First-principles data

formula	symmetry	case	theory	remark	result	experimental value
Co<sub>4</sub>HfNbSi<sub>4</sub>	Cmmm	-	r2SCAN	-	min. optical phonon freq. at Γ (imag. as negative) 117.2 cm-1	-
Cl<sub>4</sub>Rb<sub>3</sub>Tl	I4/mmm	+1.5% biaxial strain parallel to (100)	r2SCAN	-	calculated minimum vertical band gap 4.293 eV	-
Mo<sub>2</sub>Nb	Fmmm	-	r2SCAN	-	average DOS within approximately ±0.2 eV of the Fermi level 0.497 states/eV per atom; mean Fermi speed 8.198 10⁵ m/s; G<sub>VRH</sub> 99.65 GPa; Young's modulus (Voigt–Reuss–Hill average) 262.7 GPa; Poisson's ratio from the Hill-averaged bulk and shear moduli 0.318; longitudinal wave velocity of the polycrystalline aggregate 6.221 km/s	-
Ta2NbSi2	P4/mbm	-	optB88-vdW	-	average DOS within approximately ±0.4 eV of the Fermi level 0.562 states/eV per atom; Nb<sub>3</sub>Si<sub>2</sub>–Ta<sub>3</sub>Si<sub>2</sub> mixing energy (P4/mbm endmembers as reference) 15.78 meV per atom	-
F<sub>6</sub>SiTl<sub>2</sub>	Fm-3m	lattice fixed to that of Cs<sub>2</sub>SiF<sub>6</sub>	r2SCAN	-	calculated minimum vertical band gap 5.559 eV	-
MoPdTi	P4/nmm	lattice fixed to that of VMoPd	PBEsol	-	average DOS within approximately ±0.2 eV of the Fermi level 0.620 states/eV per atom	-
AlMo<sub>5</sub>	Cmmm	-	r²SCAN-L	-	volume per atom 15.6 A^3/atom	-
NaNO2	Imm2	at 10 GPa	PBEsol	-	volume per atom 10.6 A^3/atom	NaNO2 (Imm2) at ambient pressure: volume = 13.83 Å³/atom (diffraction)
LaCuAuAg	R3m	-	SevenNet-l3i5 (machine-learned potential)	-	G<sub>VRH</sub> 16.97 GPa; Young's modulus (Voigt–Reuss–Hill average) 47.33 GPa; elastic constant C<sub>11</sub> 113.1 GPa; elastic constant C<sub>12</sub> 73.56 GPa; elastic constant C<sub>13</sub> 58.43 GPa; elastic constant C<sub>33</sub> 82.94 GPa	-
V2ZnN	P63/mmc	-	MACE-MPA-0 (machine-learned potential)	-	elastic constant C<sub>44</sub> 102.9 GPa; Poisson's ratio from the Hill-averaged bulk and shear moduli 0.294; longitudinal wave velocity of the polycrystalline aggregate 6.603 km/s; S-wave velocity of the polycrystalline material 3.569 km/s; Debye temperature Θ<sub>D</sub> from the average sound velocity 523.5 K	-
AsCa<sub>2</sub>ClMg<sub>2</sub>S<sub>2</sub>	Imm2	-	PBEsol	without LO-TO splitting	ω<sub>max</sub>(Γ) 307 cm-1	-
HgPb<sub>2</sub>Se<sub>5</sub>Sn<sub>2</sub>	Cm	-	PET-MAD-S 1.6 (machine-learned potential)	-	ΔE<sub>f</sub> -0.48 eV atom⁻¹	-
Ti3SbGa2N2	P3m1	-	r²SCAN+SOC	-	volume per atom 15.6 A^3/atom	-
O<sub>4</sub>ScV	Cmcm	-	r2SCAN	-	volume per atom 13.0 A^3/atom	O4ScV (I41/amd): volume = 11.79 Å³/atom (296 K, diffraction)
Au<sub>2</sub>GeSe<sub>4</sub>Zn	I-42m	-	HSE06	-	ΔE<sub>f</sub> -0.26 eV atom⁻¹	-
V4Ni	C2/m	-1.5% biaxial strain in the (001) plane	HSE06	-	average DOS within approximately ±0.2 eV of the Fermi level 0.665 states/eV per atom; E(ε) − E(0) 5.676 meV per atom; half-trace of the in-plane stress tensor (compression negative) -5.171 GPa	-
FLaS	P-6m2	-	AM05	-	ΔE<sub>f</sub> -3.08 eV atom⁻¹	-
A15 GaV<sub>3</sub>	-	sheared by +1.8% between the [110] and [001] axes	PET-MAD-S 1.6 (machine-learned potential)	without LO-TO splitting	ω<sub>max</sub>(Γ) 253 cm-1	-
ordered GaAs<sub>0.5</sub>Sb<sub>0.5</sub>	P3m1	under uniaxial strain of +1.2% in the [11-20] direction	PBEsol	without LO-TO splitting	ω<sub>max</sub>(Γ) 252 cm-1	-
InNaS<sub>2</sub>	P3m1	-	SOGGA	-	volume per atom 22.7 A^3/atom	InNaS2 (R-3m): volume = 20.76 Å³/atom (diffraction)
MgO<sub>8</sub>P<sub>2</sub>Sn	C2/m	-	r2SCAN	-	electron effective mass m* 0.56 m_0	-
CaLa<sub>2</sub>Zn	P4/mmm	-0.8% biaxial strain parallel to (100)	PET-OMat-S (machine-learned potential)	without LO-TO splitting	ω<sub>max</sub>(Γ) 139 cm-1	-
Al<sub>4</sub>In<sub>3</sub>Sb<sub>7</sub>	R3m	-	HSE06	-	mass density 4.883 g/cc; average nearest-neighbour interatomic distance 2.702 Å; lattice constant a 4.474 Å; lattice parameter c 76.80 Å; ⟨d⟩ from the Sb site to its 4 NNs 2.742 Å	-
RhIn2	Fm-3m	-	PBEsol	-	volume per atom 20.7 A^3/atom	-